Simulation summary

formula	space group	method	cell volume per atom [Å^3/atom]	experiment
PdBi2	Cmce	DFT (r2SCAN)	25.8	PdBi2 (I4/mmm): volume 24.46 Å³/atom (diffraction)
Cs2LiP	P63/mmc	r2SCAN+rVV10	36.1	-
KNi<sub>2</sub>Be<sub>4</sub>As<sub>2</sub>	P4/mmm, no. 123	DFT-PBEsol	14.1	-
BaTiN2	P4/nmm	hybrid DFT (HSE06)	15.8	-
CuZrF<sub>6</sub>	P-1, no. 2	DFT (r2SCAN)	14.3	-
Hf<sub>2</sub>NiOs	Fm-3m, no. 225	DFT (r2SCAN)	16.6	-
Tl<sub>2</sub>HgSe<sub>2</sub>	C2/m, no. 12	r2SCAN+rVV10	31.0	-
SrEu(CO<sub>3</sub>)<sub>2</sub>	P3m1, no. 156	r2SCAN+rVV10	12.6	-
CaAgF4	I4/mcm	DFT (r2SCAN)	13.7	-
VI<sub>2</sub>	Pbcn, no. 60	r2SCAN+rVV10	30.8	-
Y2MnPd3Si4	P-4m2	DFT (r2SCAN)	17.0	-
CrB<sub>2</sub>	P6<sub>3</sub>/mmc, no. 194	DFT-PBE	8.1	CrB2 (P6/mmm): volume 7.82 Å³/atom (diffraction)
NaCrSe2	R-3m	r2SCAN+rVV10	20.4	volume 20.50 Å³/atom (300 K, diffraction)
Ba<sub>3</sub>SiO<sub>3</sub>	I-42m, no. 121	DFT (r2SCAN)	21.8	-
LiCu<sub>2</sub>AlP<sub>2</sub>	Ibam, no. 72	vdW-DF3-opt2	17.7	-
half-Heusler TiPtSn	F-43m, no. 216	DFT-PBE	20.1	volume 19.48 Å³/atom (diffraction)
gamma-PdCl<sub>2</sub>	-	r2SCAN+rVV10	21.7	PdCl2 (Pnnm): volume 23.33 Å³/atom (diffraction)
Li5GaSe4	I-42m	HSEsol	20.5	-
Fe<sub>3</sub>B	Cmcm, no. 63	DFT-PBE	9.7	-
Mg<sub>2</sub>TeSe	I-42d, no. 122	HSE06+D3	28.4	-
Zr<sub>3</sub>O<sub>5</sub>(SO<sub>4</sub>)	P-3, no. 147	DFT (r2SCAN)	13.9	volume 13.59 Å³/atom (diffraction)
cubic Na3PSe4	I-43m	r2SCAN+rVV10	23.7	-
type-I clathrate Ba<sub>4</sub>Ni<sub>3</sub>Ge<sub>20</sub>	-	DFT (r2SCAN)	22.2	-
K<sub>6</sub>VSbTe<sub>3</sub>	P6<sub>3</sub>mc, no. 186	DFT (r2SCAN)	40.1	-
AgHg<sub>2</sub>AuO<sub>4</sub>	P-1, no. 2	vdW-DF3-opt2	15.2	-
Ti<sub>2</sub>CuC	P6<sub>3</sub>/mmc, no. 194	DFT (r2SCAN)	12.9	-
Ir<sub>5</sub>Se<sub>6</sub>Br<sub>3</sub>	P1, no. 1	r2SCAN+rVV10	21.6	-
Ag<sub>2</sub>PS<sub>3</sub>	P312, no. 149	r2SCAN+rVV10	21.5	Ag2PS3 (P212121): volume 20.21 Å³/atom (diffraction)
VCo<sub>2</sub>Zn	Fm-3m, no. 225	DFT-PBE	11.8	-
CsRbCr<sub>2</sub>F<sub>6</sub>	I422, no. 97	r2SCAN+U	16.1	-
AgAl<sub>4</sub>BS<sub>8</sub>	F-43m, no. 216	DFT (r2SCAN)	17.4	-
Cu<sub>3</sub>Mn<sub>2</sub>O<sub>3</sub>F<sub>3</sub>	P1, no. 1	DFT (r2SCAN)	13.0	-